Calculated properties

We ran vdW-DF-cx on monoclinic CoLi$_{3}$MnNiO$_{6}$ (C2) and found that its volume is 8.3 Å³/atom. When tetragonal zircon bismuth orthovanadate is calculated with vdW-DF2, the volume is 15.4 Å³/atom. Measurements on it find a volume of 14.63 Å³/atom (diffraction). We ran MS2 on copper aluminate spinel and found that its ΔH$_{f}$ is -2.39 eV/atom. As measured, CuAl2O4 (Fd-3m) has a formation enthalpy of -1824 kJ/mol (powder, DSC of the reaction with CO). We ran AM05 on rhombohedral cesium iodate (R3m) and found that its cell parameter a is 6.649 Å and its cell parameter along the c axis is 8.260 Å. Experimentally, it has a = 6.605 Å.